Simulation summary

r2SCAN+rVV10 run on CaZnF4 (calcium zinc fluoride) (space group No. 88), (001) facet finished: electron affinity at the semilocal level = 2.99 eV, ionization potential (semilocal DFT) = 9.03 eV
r2SCAN+rVV10 run on SrPrCuSe3 (strontium praseodymium copper selenide) (space group No. 62), (101) facet (remark: 4f levels left out) finished: electron affinity at the semilocal level = 4.42 eV, ionization potential (semilocal DFT) = 5.64 eV
r2SCAN+rVV10 run on CaAl2Sb2O7 (space group No. 155), (10-11) facet (remark: edges about 0.8 eV deeper on a face of like energy) finished: electron affinity at the semilocal level = 2.22 eV, ionization potential (semilocal DFT) = 5.80 eV
r2SCAN+rVV10 run on SrSn2Br6 (strontium tin bromide) (space group No. 12), (201) facet finished: electron affinity at the semilocal level = 3.90 eV, ionization potential (semilocal DFT) = 6.90 eV
r2SCAN+rVV10 run on BiAuW2O8 (space group C2/m), (010) surface finished: electron affinity at the semilocal level = 2.65 eV, ionization potential (semilocal DFT) = 5.16 eV
r2SCAN+rVV10 run on CuInGeS4 (space group No. 82), (100) facet finished: electron affinity at the semilocal level = 4.64 eV, ionization potential (semilocal DFT) = 6.36 eV
r2SCAN+rVV10 run on mullite-type Al5O6(BO3), (010) facet (remark: a learned potential puts a cut that couldn't be used 0.18 J/m² lower) finished: electron affinity at the semilocal level = 3.28 eV, ionization potential (semilocal DFT) = 8.76 eV
r2SCAN+rVV10 run on Ba4Bi2O (barium bismuth oxide) (space group No. 107), (110) facet (remark: a learned potential puts a cut that couldn't be used 0.07 J/m² lower) finished: electron affinity at the semilocal level = 1.44 eV, ionization potential (semilocal DFT) = 2.30 eV
r2SCAN+rVV10 run on SiTe2 (silicon ditelluride) (space group No. 43), (110) facet finished: electron affinity at the semilocal level = 4.05 eV, ionization potential (semilocal DFT) = 5.37 eV
r2SCAN+rVV10 run on ordered Mg0.75Zn0.25Te (space group No. 215), (110) facet finished: electron affinity at the semilocal level = 3.55 eV, ionization potential (semilocal DFT) = 5.95 eV
r2SCAN+rVV10 run on Ca2SiO4 (space group Imma), (001) surface (remark: about 0.6 eV less on a face of like energy) finished: electron affinity at the semilocal level = 1.85 eV, ionization potential (semilocal DFT) = 6.26 eV
r2SCAN+rVV10 run on YZnAsO (space group P4/nmm), (102) surface finished: electron affinity at the semilocal level = 2.65 eV, ionization potential (semilocal DFT) = 4.27 eV
r2SCAN+rVV10 run on Ca3WO6 (tricalcium tungstate) (space group No. 148), (11-20) facet (remark: from the mean of two faces 0.8 eV apart; about 0.6 eV less on a face of like energy) finished: electron affinity at the semilocal level = 1.74 eV, ionization potential (semilocal DFT) = 5.55 eV
r2SCAN+rVV10 run on LiAlTe2 (lithium aluminum telluride) (space group No. 122), (101) facet (remark: from the mean of two faces 0.9 eV apart; about 0.3 eV more on a face of like energy) finished: electron affinity at the semilocal level = 2.94 eV, ionization potential (semilocal DFT) = 5.61 eV
r2SCAN+rVV10 run on K2ZrI6 (potassium zirconium iodide) (space group No. 148), (0001) facet finished: electron affinity at the semilocal level = 3.99 eV, ionization potential (semilocal DFT) = 6.04 eV
r2SCAN+rVV10 run on Ba2CdS3 (space group Pnma), (001) surface (remark: from the mean of two faces 1.1 eV apart) finished: electron affinity at the semilocal level = 2.45 eV, ionization potential (semilocal DFT) = 5.01 eV
r²SCAN run on Sr2As2O7 (strontium pyroarsenate) (space group No. 12), (110) facet finished: electron affinity at the semilocal level = 1.85 eV, ionization potential (semilocal DFT) = 6.17 eV
r2SCAN+rVV10 run on CoSi3P3 (space group P21), (102) surface (remark: about 0.4 eV less on a face of like energy) finished: electron affinity at the semilocal level = 4.42 eV, ionization potential (semilocal DFT) = 5.91 eV
r²SCAN run on ZrSnO4 (zirconium tin oxide) (space group No. 65), (100) facet finished: electron affinity at the semilocal level = 4.89 eV, ionization potential (semilocal DFT) = 7.72 eV
r2SCAN+rVV10 run on Bi2SiO5 (space group Cmc21), (310) surface finished: electron affinity at the semilocal level = 3.54 eV, ionization potential (semilocal DFT) = 6.82 eV
r2SCAN+rVV10 run on Pr3AsS5Cl2 (space group Cc), (010) surface (remark: a learned potential puts a cut that couldn't be used 0.07 J/m² lower; 4f levels left out) finished: electron affinity at the semilocal level = 3.35 eV, ionization potential (semilocal DFT) = 5.87 eV
r²SCAN run on CaY2O4 (calcium yttrium oxide) (space group No. 227), (100) facet finished: electron affinity at the semilocal level = 0.49 eV, ionization potential (semilocal DFT) = 5.29 eV
r2SCAN+rVV10 run on α-sodium cobalt phosphate, (110) facet (remark: about 0.3 eV less on a face of like energy) finished: electron affinity at the semilocal level = 4.36 eV, ionization potential (semilocal DFT) = 6.18 eV
r²SCAN run on RbDyZnTe3 (rubidium dysprosium zinc telluride) (space group No. 63), (010) facet (remark: 4f levels left out) finished: electron affinity at the semilocal level = 1.36 eV, ionization potential (semilocal DFT) = 3.11 eV
r2SCAN+rVV10 run on PbHgO2 (lead mercury oxide) (space group No. 166), (0001) facet (remark: a learned potential puts a cut that couldn't be used 0.32 J/m² lower; the crystal distorts in a learned potential) finished: electron affinity at the semilocal level = 2.88 eV, ionization potential (semilocal DFT) = 4.19 eV
r2SCAN+rVV10 run on cubic barium stannate, (100) facet (remark: from the mean of two faces 2.0 eV apart) finished: electron affinity at the semilocal level = 3.40 eV, ionization potential (semilocal DFT) = 5.05 eV [expt.: BaSnO3 (Pm-3m): electron affinity = 3.91 eV, ionisation energy = 7.01 eV]
r2SCAN+rVV10 run on TiSnO4 (titanium tin oxide) (space group No. 65), (010) facet (remark: the crystal distorts in a learned potential) finished: electron affinity at the semilocal level = 5.28 eV, ionization potential (semilocal DFT) = 7.51 eV
r2SCAN+rVV10 run on Fe2TiSi (space group Fm-3m), (110) surface finished: electron affinity at the semilocal level = 3.73 eV, ionization potential (semilocal DFT) = 4.53 eV
r2SCAN+rVV10 run on CsSbCl4 (space group No. 12), (001) facet (remark: about 0.7 eV more on a face of like energy) finished: electron affinity at the semilocal level = 1.96 eV, ionization potential (semilocal DFT) = 5.64 eV
r2SCAN+rVV10 run on 2H-molybdenum ditelluride (space group No. 194), (0001) facet finished: electron affinity at the semilocal level = 4.07 eV, ionization potential (semilocal DFT) = 4.94 eV [expt.: ionisation energy = 4.9 eV ((0001) face, photoemission); MoTe2 (P63/mmc): electron affinity = 4.14 eV (film, 5.6 nm, UPS valence edge combined with the Tauc gap)]
r2SCAN+rVV10 run on zinc-blende InSb (space group F-43m), (110) surface finished: electron affinity at the semilocal level = 4.32 eV, ionization potential (semilocal DFT) = 4.65 eV [expt.: electron affinity = 4.59 eV (single crystal, (110) face, photoelectric threshold minus gap), ionisation energy = 4.77 eV (single crystal, (110) face, 300 K, p-type, 5e14 cm-3, photoelectric emission)]
r2SCAN+rVV10 run on BaTeO3 (barium tellurite) (space group No. 11), (001) facet finished: electron affinity at the semilocal level = 2.20 eV, ionization potential (semilocal DFT) = 5.24 eV